| compound | space group | case | theory | calculated band gap [eV] | experiment |
|---|---|---|---|---|---|
| InI | Cmcm | at 6 GPa | HSE06@PBE | 0.63 | - |
| MoSSe | #12 | +2% biaxial strain in the (100) plane | HSE06@PBE | 1.16 | MoSSe (P3m1): band gap = 1.96 eV (film, 1 layer, 13 K, scanning tunnelling spectroscopy) |
| CdMgSSe | #156 | -2.4% biaxial strain in the (10-10) plane | GW (G0W0 from PBE) | 2.34 | - |
| Mo2O12TeW | #8 | - | DFT (PBE) | 0.82 | - |
| PdPtSe4 | #14 | +1.6% uniaxial strain along [001] | r2SCAN meta-GGA | 0.00 | - |
| CaP4Pd4Zr | #12 | -1% biaxial strain in the (100) plane | r2SCAN meta-GGA | 0.00 | - |
| S2Se3TeZn6 | #156 | - | r2SCAN+D3(BJ) | 0.82 | - |
| SSb2Se2 | #156 | at 3 GPa | PBE+D3(BJ) | 0.24 | SSb2Se2 (alloy, Pnma): band gap = 1.25 eV (nanostructure, optical absorption) |